DFT results

Calculations on neutral antisite Sc on the Mg sublattice (ScMg) (site 1 of 2) in tetragonal HfSc4Mg3 (P4/mmm) (vs. pure elements, 32 atoms/cell) with r2SCAN-L (remark: doubtful: it includes the strain energy of another functional's geometry) yield an E_f of 0.33 eV.
Calculations on neutral F at an interstitial site (F_i) in rhombohedral WZn2MnO6 (R3) (40 atoms/cell) with MS1 (remark: not the ground state) yield a total spin moment m_s of the cell of 19 μB and a largest local magnetic moment (spin contribution) of 4.516 μB.
With LDA, we obtain for triclinic ZnCu2SiTe2Se2 (P1) (remark: doubtful: it includes the strain energy of another functional's geometry) a formation energy of -0.12 eV atom⁻¹.
Calculations on orthorhombic CoAlMoTi3 (Amm2) with PET-OMat-S (machine-learned potential) yield an arithmetic mean of the Voigt and Reuss shear moduli of 57.94 GPa, an E_VRH of 152.3 GPa, a highest Gamma-point phonon wavenumber of the calculated cell of 345.3 cm-1, an energy relative to the composition-weighted average of Ti3MoAl2 and Ti3MoCo2 in their Cmmm forms of 33.44 meV atom⁻¹, a ν_H of 0.315 and a longitudinal acoustic velocity (polycrystalline average) of 5.996 km s⁻¹.
Calculations on an orthorhombic GaCu2CaGe(010) slab (Imm2) (d_slab = 12.2 Å) with r2SCAN+SOC yield an average DOS within approximately ±0.2 eV of the Fermi level of 0.459 states/eV per atom.
Calculations on tetragonal Ni11CoFe4 (P4/mmm) with HSE06 yield an average DOS within approximately ±0.4 eV of the Fermi level of 0.199 states/eV per atom, a spin polarization near the Fermi level of -12.59 % and a largest local magnetic moment (spin contribution) of 3.488 μB.
Measurements on bulk LiAlSe2 (Pna21) find a band gap of 3.6 eV (powder, optical band gap). Calculations on an orthorhombic lithium aluminum selenide(010) slab (Pna2_1) (d_slab = 8.3 Å) with PBEsol yield a calculated minimum direct band gap of 2.867 eV.
With PET-OMat-S (machine-learned potential), we obtain for Na4AgI5 (R-3m) a stiffness matrix element C44 of 8.25 GPa, a ν_H of 0.323, a longitudinal acoustic velocity (polycrystalline average) of 2.514 km s⁻¹, an aggregate shear-wave velocity V_S of 1.286 km s⁻¹ and an elastic Debye temperature θ_D of 132.9 K.
With r2SCAN, we obtain for a neutral Ta vacancy (site 1 of 2) in Ta2NbWSi8 (P2/m) (24-atom cell) an average DOS within approximately ±0.4 eV of the Fermi level of 0.305 states/eV per atom.
In experiments on undoped Ca3SiO (Imma), the band gap is 0.87 eV (powder, diffuse reflectance). With HSE06, we obtain for substitutional P on the O site (PO) in orthorhombic Ca3SiO (Imma) (1-in-6 replacement) a calculated largest gap near E_F of 0.751 eV and a calculated gap between the highest occupied and lowest unoccupied levels of 0.000 eV.
Calculations on substitutional Sb on the Se site (SbSe) (site 1 of 3) in monoclinic Mo4Se3Te5 (Pm) (1-in-6 replacement) with vdW-DF-C09 yield a calculated largest gap near E_F of 0.397 eV and a calculated gap between the highest occupied and lowest unoccupied levels of 0.000 eV.
Calculations on Bi substituting for Se (site 2 of 3) in beta-Ga2Se3 (Cc) (1 in 30) with r2SCAN yield an a-axis length of 6.796 Å, a lattice parameter b of 11.76 Å, a lattice parameter c of 6.726 Å, an average nearest-neighbor distance at the 3-coordinate dopant site of 2.705 Å and a lattice volume change on a per-atom basis of 1.116 %.
With MN15-L, we obtain for neutral antisite Sn on the Rh sublattice (SnRh) (site 1 of 3) in tetragonal SnGa3Rh4Sr2 (P-4m2) (30 atoms/cell) an average DOS within approximately ±0.4 eV of the Fermi level of 0.480 states/eV per atom.
With HSE06, we obtain for a hexagonal Pd6Ca2Sb3(10-10) slab (P-62m) (d_slab = 19.7 Å) (remark: doubtful: it includes the strain energy of another functional's geometry) a surface energy σ of 0.70 J m-2.
Calculations on a monoclinic Al3Nb2(100) slab (C2/m) (d_slab = 10.4 Å) with r2SCAN yield an average DOS within approximately ±0.2 eV of the Fermi level of 0.465 states/eV per atom.
With HSE06+D3(BJ), we obtain for the neutral Pt self-interstitial (Pt_i) in trigonal Pt4SnSe10 (P-3m1) (45 atoms/cell) (remark: doubtful: the cells may differ in a second way, such as a distortion that only some of them made, so their differences needn't come from the stated change) an average DOS within approximately ±0.4 eV of the Fermi level of 0.120 states/eV per atom.
With MACE-MPA-0 (machine-learned potential), we obtain for rhombohedral Ir3AlY2 (R-3m) an arithmetic mean of the Voigt and Reuss shear moduli of 49.07 GPa, an E_VRH of 132.4 GPa, a stiffness matrix element C11 of 219.0 GPa, a stiffness matrix element C12 of 97.07 GPa, a stiffness matrix element C13 of 104.8 GPa and a stiffness matrix element C33 of 267.8 GPa.
Calculations on a hexagonal AlGa2Y6(10-10) slab (P-62m) (d_slab = 6.7 Å) with MACE-MPA-0 (machine-learned potential) yield a surface energy σ of 0.95 J m-2.
Calculations on the neutral Si vacancy (VSi) in β-thorium disilicide (24 atoms/cell) with r2SCAN yield an average DOS within approximately ±0.4 eV of the Fermi level of 0.535 states/eV per atom.
With PBEsol, we obtain for monoclinic Al2Ga4N3P3 (P2) a calculated gap between the highest occupied and lowest unoccupied levels of 0.000 eV.
With r2SCAN+rVV10, we obtain for the (110) surface of RuIr2NiAl4 (P4mm) (6.3 Å film) a surface energy σ of 2.48 J m-2.
As measured, TiTe (P63/mmc) has a volume of 20.34 Å³/atom (diffraction). With r2SCAN+D3(BJ), we obtain for tetragonal titanium monotelluride (P4/nmm) a V/N of 22.2 Å^3/atom.
Calculations on monoclinic Ti2Zr2SeS7 (Cm) with r2SCAN+D3(BJ) yield a direction-averaged hole mass m_h (harmonic mean) of 0.624 mₑ and an energy relative to the composition-weighted average of ZrTiSe4 and ZrTiS4 in their P2/m forms of -1.745 meV atom⁻¹.
Calculations on neutral antisite Pt on the Cu sublattice (PtCu) (site 2 of 3) in orthorhombic Cu5AuPt6 (Immm) (vs. pure elements, 36 atoms/cell) with r2SCAN yield an E_f of 0.24 eV.
Calculations on the (100) surface of TlAuI6 (C2/m) (21.6 Å film) with HSE06 yield a calculated band-gap energy of 1.86 eV.
Calculations on an orthorhombic GaNiV4(010) slab (Cmmm) (d_slab = 12.4 Å) with WC (remark: doubtful: it includes the strain energy of another functional's geometry) yield a surface energy σ of 3.69 J m-2.
Calculations on a tetragonal Ga2SbS4(100) slab (I4/m) (d_slab = 10.8 Å) with rMS-RPBEl yield a workfunction of 5.47 eV.
Calculations on the (101) surface of TaCu (P4/nmm) (10.4 Å film) with HSE03 yield an average DOS within approximately ±0.2 eV of the Fermi level of 0.685 states/eV per atom.
Calculations on substitutional Ga on the Cd site (GaCd) in rhombohedral SnCr2CdO6 (R3) (1-in-4 replacement) with r2SCAN yield an a-axis length of 5.246 Å, a lattice parameter c of 13.89 Å, an average nearest-neighbor distance at the 6-coordinate dopant site of 2.079 Å and a lattice volume change on a per-atom basis of -0.681 %.
With HSE06, we obtain for the neutral Al vacancy (VAl) (next to 6 Al, 2 Pt and 6 Rh) in orthorhombic Al6PtRh5 (Cmmm) (36 atoms/cell) an average DOS within approximately ±0.4 eV of the Fermi level of 0.224 states/eV per atom.
With r2SCAN, we obtain for the (110) surface of Pd3Te (I-4) (14.4 Å film) a mean nearest-neighbor separation of 2.627 Å, a vertical distance between the film's topmost and bottommost nuclei of 12.55 Å and a minimum nearest-neighbour distance of 2.578 Å.
With r2SCAN, we obtain for neutral C at an interstitial site (C_i) in orthorhombic CuPt3Ca3 (Cmcm) (42 atoms/cell) an average DOS within approximately ±0.4 eV of the Fermi level of 0.379 states/eV per atom.